rev-vdW-DF2 gives Ga4TeSe2S (Cm, no. 8) an electron band mass of 0.18 mₑ. SevenNet-l3i5 (machine-learned potential) gives Ti3TaCo8 (R3m, no. 160) (remark: without LO-TO splitting) a highest-frequency Γ mode without LO–TO splitting of 337 cm-1. r2SCAN predicts that Ga2Al2PSb3 (Pm) (+2.25% biaxial strain in the (001) plane) (remark: doubtful: the gap is so narrow that the bands may be crossed or inverted) has a calculated band-gap energy of 0.1 eV. PBEsol gives a free-standing 2D crystal of boron nitride an in-plane ⟨Y2D⟩ of 276.4 N/m. GLLB-SC gives a free-standing 2D crystal of InGaS2 (uniaxial ε = +1% along the shortest lattice translation) a calculated smallest direct gap of 3.178 eV. PBEsol gives MgBi (P-6m2, no. 187) (+1% biaxial strain parallel to (0001)) a density of states N(E) averaged over approximately EF ± 0.2 eV of 0.527 states/eV per atom, an average Fermi velocity of 9.945 10⁵ m/s, a strain energy Es of 0.937 meV atom⁻¹ and an average of the two in-plane principal stresses (tension taken as positive) of 0.610 GPa. r2SCAN gives Cs2Rb4Mn2O5 (C2/m, no. 12) a maximum local spin moment of 4.250 μ_B. PBE predicts that HfSnO4 (Cmmm, no. 65) (+0.8% biaxial strain parallel to (100)) (remark: without LO-TO splitting) has a highest-frequency Γ mode without LO–TO splitting of 725 cm-1. HSE03 predicts that GaTlSe2 (R-3m, no. 166) has a calculated band-gap energy of 0.0 eV. In the lab, GaTlSe2 (C2/c) shows a band gap of 1.93 eV. GW (G0W0@PBE) gives hafnium silicate (Cmmm, no. 65) (+2.4% (100) biaxial strain, out-of-plane dimension fixed) a calculated smallest direct gap of 3.602 eV. LDA predicts that Hf4NbTa5Si6 (P3, no. 143) (remark: doubtful: the average over energy may be far from the value at the Fermi level itself, and can even change the other way) has a density of states N(E) averaged over approximately EF ± 0.4 eV of 0.678 states/eV per atom. PBE predicts that PtMg2 (Fm-3m, no. 225) (fixed PtIn2 cell) has a mean NN distance of 2.806 angstrom and an average distance from the Mg site to its 4 nearest neighbors of 2.806 angstrom. PW91 predicts that Ta2NbN3 (P-3m1, no. 164) (remark: doubtful: it includes the strain energy of another functional's geometry) has an E_f of -1.0 eV/atom. HSE06@PBE gives Cd2SSe (P-4m2, no. 115) (+3% biaxial strain parallel to (001)) a calculated band-gap energy of 1.5 eV. PBE gives a free-standing 2D crystal of HfSTe a density of states N(E) averaged over approximately EF ± 0.2 eV of 0.142 states/eV per atom. LDA (VWN)+SOC gives Hg2BiBr (R-3m, no. 166) a density of states N(E) averaged over approximately EF ± 0.2 eV of 0.542 states/eV per atom and an average Fermi velocity of 4.217 10⁵ m/s. PBEsol gives RuNiSi2 (P4/mmm, no. 123) an a-axis length of 2.913 angstrom, a c lattice constant of 5.533 angstrom, a theoretical density of 7.636 g/cm3 and a mean NN distance of 2.459 angstrom. PBEsol gives YIn2Cu3O6 (C2/m, no. 12) a shortest bond length from In to its first coordination sphere of 2.191 angstrom and a maximum first-shell bond length around indium of 2.194 angstrom. B3PW91 predicts that AlB3Sb4 (P-43m, no. 215) (sheared by +4.5% between the [001] and [110] axes) (remark: doubtful: the step to a band edge, which was taken from another method's bands, may not hold here) has a calculated smallest direct gap of 0.668 eV. PBEsol gives Zr2TiPtSi4 (Pm, no. 6) an E_f of -0.7 eV/atom. rev-vdW-DF2 gives tungsten diselenide (P6_3/mmc, no. 194) (fixed WS2 cell) a mean NN distance of 2.512 angstrom and an average distance from the Se site to its 3 nearest neighbors of 2.512 angstrom. rigid-ion Morse (force field) gives zirconium silicate (P-42_1m, no. 113) a mean atomic volume of 11 Å3/atom. Experimentally, ZrSiO4 (I41/amd) has a volume of 10.94 Å³/atom (diffraction). revPBE gives tetragonal perovskite lead titanate (+2.4% (100) biaxial strain, out-of-plane dimension fixed) a calculated band-gap energy of 2.1 eV. MACE-MPA-0+D3(BJ) (machine-learned potential) predicts that AlBiO3 (R-3, no. 148) has a mean atomic volume of 14 Å3/atom. r2SCAN gives Co2PtAl4 (Cm, no. 8) a theoretical density of 7.621 g/cm3, a mean NN distance of 2.483 angstrom, an a-axis length of 8.937 angstrom, a lattice parameter b of 3.174 angstrom, a c lattice constant of 6.484 angstrom and a cell angle beta (conventional cell) of 94.28 degrees. PET-OMat-S (machine-learned potential) gives InGa2N2As (P3m1, no. 156) a bulk elastic modulus of 94 GPa. PBE predicts that Pb2InNbO6 (Amm2) has an a-axis length of 8.151 angstrom, a lattice parameter b of 6.019 angstrom, a c lattice constant of 6.165 angstrom, a theoretical density of 7.885 g/cm3 and a mean NN distance of 2.049 angstrom. PBE predicts that HfZrTi2Si4 (Pm) (-1% biaxial strain in the (001) plane) has a mean atomic volume of 16 Å3/atom. PET-OMat-S (machine-learned potential) predicts that purple plague (Al2Au) has an E_f of -0.4 eV/atom. Experimentally, it has a formation enthalpy of -30.2 kcal/mol (298 K). PET-OMAD-S+D3(BJ) (machine-learned potential) predicts that BiSbSe3 (R3m, no. 160) has a mean atomic volume of 26 Å3/atom. PET-OMAD-S (machine-learned potential) gives OsAl2 (I4/mmm, no. 139) (+1.6% biaxial strain parallel to (001)) a softest optical mode frequency at q = 0 (negative if unstable) of 235.8 cm-1. GFN1-xTB (tight binding) gives GeSi3C4 (Pmm2, no. 25) a mean atomic volume of 12 Å3/atom.